DFT results

At the DFT-HSE06 level, C₄NNb₅ [R3̄m] shows an atomic volume of 10.9 Å³ per atom.
According to DFT-PBEsol, NbCu₂Al₆ intermetallic [Fmmm] has an atomic volume of 14.8 Å³ per atom.
At the r2SCAN+rVV10 level, SnH3BCl5NSi [P21/m] shows an atomic volume of 20.8 Å³ per atom.
According to DFT-PBEsol, Ti6W5Al [Immm] has an atomic volume of 15.6 Å³ per atom.
At the PET-OMat-S (machine-learned potential) level, ordered Hg₀.₇₅Zn₀.₂₅S [P4̄3m] (P-42m order) shows an atomic volume of 25.1 Å³ per atom.
According to BEEF-vdW, ordered Ta₂.₅Nb₁.₅N₃ [C2/m] has an atomic volume of 12.0 Å³ per atom.
As measured, CdP2 (Pna21) has a volume of 23.07 Å³/atom (diffraction). According to DFT-PBEsol, α-CdP₂ has an atomic volume of 22.8 Å³ per atom.
At the DFT-r2SCAN level, Hg₃MgSe₃Te [P3m1] (-1.5% biaxial strain in the (11-20) plane) shows an atomic volume of 29.9 Å³ per atom.